Simulation summary

WC gives ScInN2 (P4/mmm) a theoretical E_gap of 0.36 eV.
HSE06 predicts that P on the S site (6-fold site) in AgAlS2 (#156) (5.56% P-doped) has a theoretical largest eigenvalue gap in the neighborhood of the Fermi level of 1.901 eV, a theoretical energy separation between the highest filled and lowest empty states of 0.000 eV, a net spin magnetisation per cell of 1 μB and a largest on-site spin moment of 0.207 μB. When undoped AgAlS2 (I-42d) is measured, the band gap is 3.13 eV (single crystal, room-temperature gap).
r2SCAN predicts that Hf on the Sc site (site 1 of 2) in ordered Sc0.8In0.2N (#166) (25% Hf-doped) has an a-axis lattice constant of 3.214 Å, a cell parameter along the c axis of 39.22 Å, an avg. dopant–NN distance (6 neighbors) of 2.244 Å and a relative change in volume per atom of -0.134 %.
PBE predicts that Y on the Hf site in Hf2CSn MAX phase (6.25% Y-doped) has an electronic density of states near the Fermi level (within about 0.4 eV) of 0.319 states/eV per atom.
r2SCAN+rVV10 predicts that the (010) facet of Ag2Ni3Sn2 (#8) (6.0-Å-thick slab) (remark: doubtful: it includes the strain energy of another functional's geometry) has a surface energy of 1.35 J m-2.
PBE gives the (11-20) facet of NbWCN (#156) (8.8-Å-thick slab) a surface energy of 3.18 J m-2.
rev-vdW-DF2 gives a neutral Pb vacancy in PbSnO2 (P4mm) (32-atom cell) an average outward relaxation of the first-neighbor shell around the defect of 0.189 Å and a maximum change in position of a host atom of 0.190 Å.
HSE06@PBE predicts that the (11-20) facet of trigonal LiNbO3 (7.8-Å-thick slab) has a valence band maximum below the vacuum level of 8.36 eV.
PBE predicts that Tl on the Hg site in HgAl2S4 (#141) (1 of 4 replaced) (remark: doubtful) has a theoretical largest eigenvalue gap in the neighborhood of the Fermi level of 0.426 eV.
PBE predicts that a neutral Te vacancy (site 2 of 2) in Zn6SSe3Te2 (P3m1) (36-atom cell) has an average outward relaxation of the first-neighbor shell around the defect of -0.203 Å and a maximum change in position of a host atom of 0.803 Å.
PET-MAD-S 1.6 (machine-learned potential) gives the (110) facet of rock-salt SnTe (6.8-Å-thick slab) a surface energy of 0.49 J m-2.
PBEsol predicts that the (11-20) facet of CdGeN2 (#156) (9.8-Å-thick slab) has a valence band maximum below the vacuum level of 5.00 eV.
optB88-vdW gives ordered Sn0.5Ge0.5N (#46) a mean atomic volume of 14.8 Å³/atom.
AM05 gives Pb on the Ti site (next to 6 Si, 2 Ti and 4 W) in Ti2WMoSi4 (#25) (1 of 8 replaced) (remark: doubtful: it includes the strain energy of another functional's geometry) a substitution energy E_sub of 4.85 eV.
AM05 predicts that neutral antisite Pt on the Al sublattice (10-fold site) in PtCuAl4 (#166) (24-atom supercell) has an electronic density of states near the Fermi level (within about 0.4 eV) of 0.358 states/eV per atom.
SevenNet-0 (machine-learned potential) gives the (110) facet of WGeSi (#107) (9.2-Å-thick slab) a surface energy of 0.95 J m-2.
PBE predicts that a neutral Ti-site vacancy in cubic SrTiO3 (40 atoms per supercell, pure elements as reference) (remark: doubtful: it includes the strain energy of another functional's geometry) has a defect formation energy of 14.42 eV.
LDA gives a sheet of 1T-CrTe2 (P-3m1) (2 layers) a magnetization M of 0.84 Bohr magnetons per atom.
HSE06 gives rhombohedral LaOF a theoretical largest eigenvalue gap in the neighborhood of the Fermi level of 5.954 eV and a theoretical energy separation between the highest filled and lowest empty states of 5.954 eV.
MACE-MPA-0 (machine-learned potential) gives LaScSi (#139) a mean atomic volume of 25.0 Å³/atom.
LDA gives a neutral Zn-site vacancy in ZnSiN2 (#156) (36 atoms per supercell, pure elements as reference) a defect formation energy of 3.59 eV.
PBE predicts that Cd on the Mg site in Ba2MgInGe2 (#25) (1 of 4 replaced) has an electronic density of states near the Fermi level (within about 0.4 eV) of 0.448 states/eV per atom.
PET-OMat-S (machine-learned potential) predicts that TaCo2Ag (#225) has a mean atomic volume of 13.7 Å³/atom.
PBEsol gives a (010) film of Fe2Co (~8 Å slab cut parallel to {110} of the cubic parent structure, with Ru occupying the outermost Fe sites) a magnetization M of 1.39 Bohr magnetons per atom.